DFT results

r2SCAN run on Al6 Cu1 Ni3 Pt2 in Cm, #8, Ag atom occupying a Pt lattice site (Ag_Pt) (next to 8 Al, 1 Cu, 4 Ni and 1 Pt), sublattice concentration 1/6 finished: length of lattice vector a = 12.56 Å, cell parameter along the b axis = 4.179 Å, cell length c = 7.259 Å, doped-site bond distance d_avg, averaged over the 14 nearest neighbours = 2.768 Å, volume change per atom = 0.567 %
PBEsol run on Ba2 Pd4 Sn3 Sr1 in P4̄m2, #115, neutral Pd-on-Sn antisite defect (Pd_Sn) (4-fold site), 30-atom supercell finished: average nearest-neighbor outward relaxation at the defect site = 0.273 Å, maximum host-atom displacement = 0.281 Å
HSE06 run on Rh1 Si1 Ti1 (100) surface in Pnma, #62, t_film = 6.2 Å (remark: doubtful: it includes the strain energy of another functional's geometry) finished: surface energy per unit area = 2.45 J m⁻²
LDA run on Fe2 Ir1 Zr3 (110) surface in P4/mmm, #123, t_film = 4.5 Å finished: vacuum work function = 3.25 eV
PBEsol run on Hf3RuPd2 in P4/mmm, (110) surface, 9.0 Å film finished: vacuum work function = 4.10 eV
PBEsol run on Fe4 Nb1 Ti1 in F4̄3m, #216, Os atom occupying a Fe lattice site (Os_Fe), sublattice concentration 1/16 finished: energy of substitution = 0.11 eV
HSE06 run on O6 Os1 Ra2 Y1 in Fm3̄m, #225, Cs atom occupying a Ra lattice site (Cs_Ra), sublattice concentration 1/8 (remark: not the ground state) finished: computed widest band gap in the vicinity of the Fermi level = 1.348 eV, computed energy of the lowest unoccupied state relative to the highest occupied state = 0.000 eV, total spin magnetic moment of the cell = 11 μB, largest on-site spin moment = 2.001 μB
PET-OMAD-S (machine-learned potential) run on Mo4GaGeC2 in P-6m2 finished: bulk modulus B_0 = 193 GPa
r2SCAN run on Ni6 Pt5 V1 in Immm, #71 finished: computed band gap E_g = 0.00 eV
MACE-MPA-0 (machine-learned potential) run on Hf2Ni in I4/mcm finished: atomic volume = 18.0 Å3/atom [measured: volume = 17.95 Å³/atom (diffraction)]
PBEsol run on La2Pt3As in Fmmm, Zn substituting for As, 1 in 6 finished: energy of substitution = 1.51 eV
SCAN run on cubic BaMoO₃ finished: DOS near E_F (about ±0.4 eV) = 0.403 states/eV per atom
optB88-vdW run on In1 Ir2 Mg1 in Fm3̄m, #225 (remark: doubtful: it includes the strain energy of another functional's geometry) finished: formation energy per atom = -0.26 eV/atom
PBEsol run on Mo1 Pd6 Ti1 in Pmm2, #25, neutral Mo-on-Ti antisite defect (Mo_Ti), 32-atom cell, μ_i = μ_i(pure element) finished: formation energy = 2.21 eV
HSE06 run on Ta2W3Mo2 in C2/m finished: DOS near E_F (about ±0.4 eV) = 0.371 states/eV per atom
BLYP+D3 run on Na3LiN12 in C2/m finished: electron effective mass m* = 1.12 m₀